r²SCAN gives Ni₁₈Sc₆Si₁₁ [Immm] a distance between the nearest nickel and silicon atoms of 2.17 Å, a distance between the nearest scandium and nickel atoms of 2.62 Å and a distance between the nearest scandium and silicon atoms of 2.65 Å. r²SCAN+rVV10 predicts that InGaGeF6 [P3m1] has a stiffness coefficient c11 of 75.4 GPa, a stiffness coefficient c12 of 33.5 GPa, a stiffness coefficient c13 of 10.8 GPa, a stiffness coefficient c33 of 9.2 GPa, a stiffness coefficient c44 of 12.5 GPa and a stiffness coefficient c14 of -3.8 GPa. r²SCAN gives Sc₂AsSe [P4/mmm] a bare intraband plasma frequency ħω_p of 4.67 eV, a lowest-energy plasmon of 18.15 eV, a solar energy absorption of an opaque layer of 58 %, a fraction of daylight transmitted by a 10-nm-thick film of 51 %, a spectral extent of optical hyperbolicity of 0.00 eV and a mean imaginary part of the interband dielectric function from 800 to 2500 nm of 3.7. r²SCAN+rVV10 gives C₂H₈AsNO₃ [P2₁] an atomic volume of 8.8 Å³/atom. When C2H8AsNO3 (P21) is measured, the volume is 9.12 Å³/atom (100 K, diffraction).